Calculated properties

Q: What does r2SCAN+rVV10 give for Cr2WSe5 (P3m1)?
A: The volume is 20.4 Å³/atom.

Task: estimate the r2SCAN+U result for tetragonal V2O(PO4).
Answer: volume 11.3 Å³/atom

Q: What does r2SCAN give for Fe3SeS2 (P-62m)?
A: The volume is 15.9 Å³/atom.

Q: What does r2SCAN give for zinc zirconate (ZnZrO3) (P2_1)?
A: The volume is 11.7 Å³/atom.

Task: estimate the r2SCAN+rVV10 result for Ti3NbP5 (P-62m).
Answer: volume 15.7 Å³/atom

Task: estimate the r2SCAN+U result for Cu4VO4 (C2/c).
Answer: volume 11.4 Å³/atom

Q: What does r2SCAN+U give for NiVO(AsO4) (C2/c)?
A: The volume is 11.7 Å³/atom.

Task: estimate the r2SCAN result for NbVFeAl5 (I4mm).
Answer: volume 14.7 Å³/atom

Task: estimate the r2SCAN+rVV10 result for TlNi2Te3 (P-3m1).
Answer: volume 23.8 Å³/atom

Q: What does r2SCAN give for Cu3GeO5 (P-1)?
A: The volume is 10.9 Å³/atom.

Task: estimate the r2SCANh result for SnGe (P2_1/m).
Answer: volume 28.4 Å³/atom

Q: What does r2SCAN+rVV10 give for Hg3O2(TeO3) (P6_3mc)?
A: The volume is 16.3 Å³/atom.

Q: What does r2SCAN+U+rVV10 give for manganese trifluoride (MnF3) (Pnma)?
A: The volume is 12.5 Å³/atom.
In the lab, MnF3 (C2/c) shows a volume of 12.55 Å³/atom (diffraction).

Task: estimate the r2SCANh result for thulium sesquisulfide (Tm2S3) (P6_3/mcm).
Answer: volume 26.9 Å³/atom
Experimentally, Tm2S3 (R-3c) has a volume of 24.11 Å³/atom (diffraction).

Task: estimate the r2SCAN+rVV10 result for PdOsS3 (Pna2_1).
Answer: volume 16.1 Å³/atom

Q: What does r2SCAN give for VWSn2 (C2/m)?
A: The volume is 21.0 Å³/atom.

Task: estimate the r2SCAN+rVV10 result for MoSiO5 (P2_1).
Answer: volume 13.0 Å³/atom

Task: estimate the r2SCAN result for GeIrO4 (P-421m).
Answer: volume 10.0 Å³/atom

Q: What does r2SCAN+rVV10 give for SrAg3GaSe4 (Pca21)?
A: The volume is 25.3 Å³/atom.

Task: estimate the r2SCAN+U result for Na2Ti3F8 (C2/m).
Answer: volume 14.3 Å³/atom

Q: What does r2SCAN+rVV10 give for V3PdSb3 (C2/m)?
A: The volume is 19.1 Å³/atom.

Q: What does r2SCAN give for (NO2)Zr2(PO4)F6 (I4_1md)?
A: The volume is 21.6 Å³/atom.

Q: What does r2SCAN+U give for BaLaMnF7 (P2_1)?
A: The volume is 14.7 Å³/atom.

Task: estimate the r2SCAN+rVV10 result for Mn2NbSn (Fm-3m).
Answer: volume 16.4 Å³/atom